DFT results

* AgAl₂B₆ in P6/mmm: rSCAN volume 9.1 Å³ per atom
* YHfAl₆ in P-6m2: PBEsol volume 17.8 Å³ per atom
* Ga₄SbAsBi₂ in I-4: r2SCAN+SOC volume 28.7 Å³ per atom
* CdZnSe₂ in P-4m2, +2% biaxial strain in the (001) plane: Stillinger-Weber (force field) volume 25.6 Å³ per atom
* Sn₇Ge₆Pb₂Si in Pm: HSE06 volume 29.9 Å³ per atom
* GaAl₂N₂P in P3m1, -2.25% uniaxial strain along [11-20]: PBEsol volume 13.5 Å³ per atom
* dicadmium stannate in C2/m: r2SCANh volume 13.2 Å³ per atom; vs experimental value: Cd2SnO4 (Pbam): volume = 12.51 Å³/atom (diffraction)
* SrNbNiAs₂ in I-4m2: PET-OMat-S (machine-learned potential) volume 21.0 Å³ per atom
* LiAg₂La₃O₆ in C2/m: r2SCAN volume 19.0 Å³ per atom
* Ru₂CO in I4₁/amd: HSE06 volume 10.4 Å³ per atom
* ZrNbV₄ in F-43m: vdW-DF3-opt2 volume 15.5 Å³ per atom
* Cu3Au-type MnPt₃: r2SCAN volume 14.9 Å³ per atom; vs experimental value: volume = 14.83 Å³/atom (diffraction)
* Pt₄Pd₃Al in I4/mmm: SevenNet-0 (machine-learned potential) volume 15.4 Å³ per atom
* SbAs₃O₄F₄ in P1: r2SCAN+D3(BJ) volume 16.6 Å³ per atom
* MgSc₂Zn in Fm-3m: TPSS volume 20.2 Å³ per atom
* BaZrRhAl in F-43m: r2SCAN volume 20.9 Å³ per atom